HSEsol run on Ra2TeF2 (#139), As substitutional on Te, on 1 of 5 sublattice sites (remark: doubtful: the run may have ended in a false, metastable or unconverged electronic or spin state) finished: calculated maximum bandgap in the neighbourhood of the Fermi energy = 2.328 eV
HSEsol run on MoWO6 (#99) finished: calculated maximum bandgap in the neighbourhood of the Fermi energy = 1.067 eV, calculated energy of the lowest unoccupied state relative to the highest occupied state = 1.067 eV
DFT (LDA) run on CsYIn2Br6 (R3), I substituting for Br (site 1 of 2), 1 in 18 finished: calculated maximum bandgap in the neighbourhood of the Fermi energy = 2.626 eV, calculated energy of the lowest unoccupied state relative to the highest occupied state = 2.626 eV
N12 run on Ga2Al3BAs6 (#8) finished: calculated maximum bandgap in the neighbourhood of the Fermi energy = 0.571 eV, calculated energy of the lowest unoccupied state relative to the highest occupied state = 0.571 eV
hybrid DFT (HSE06) run on Rb4AuI2Cl (#10), F substitutional on Cl, on 1 of 4 sublattice sites finished: calculated maximum bandgap in the neighbourhood of the Fermi energy = 3.860 eV, calculated energy of the lowest unoccupied state relative to the highest occupied state = 3.860 eV
hybrid DFT (HSE06) run on HfGeSiN4 (#24) finished: calculated maximum bandgap in the neighbourhood of the Fermi energy = 3.908 eV, calculated energy of the lowest unoccupied state relative to the highest occupied state = 3.908 eV
CAM-B3LYP run on scheelite-type CaMoO4, Sr substitutional on Ca, on 1 of 4 sublattice sites finished: calculated maximum bandgap in the neighbourhood of the Fermi energy = 8.158 eV, calculated energy of the lowest unoccupied state relative to the highest occupied state = 8.158 eV [measured: undoped CaMoO4 (tetragonal scheelite, I41/a): band gap = 4.5 eV (single crystal, optical absorption)]
HISS run on Ba3Ti2PbO9 (#38), neutral Ba vacancy defect (site 2 of 2), periodic cell with 30 atoms finished: calculated maximum bandgap in the neighbourhood of the Fermi energy = 0.806 eV, calculated energy of the lowest unoccupied state relative to the highest occupied state = 0.420 eV, net spin magnetic moment per cell = 2 Bohr magnetons, maximum spin magnetic moment on a single atom = 0.755 Bohr magnetons